{"compound": "NbSi2", "space_group": "Cmcm, orthorhombic", "method": "r2SCAN", "mean atomic volume [Å³/atom]": 15.0, "expt.": "NbSi2 (P6222): volume = 14.60 Å³/atom (diffraction)"}
{"compound": "LaPtBr", "space_group": "P-3m1, trigonal", "method": "vdW-DF3-opt1", "mean atomic volume [Å³/atom]": 29.0}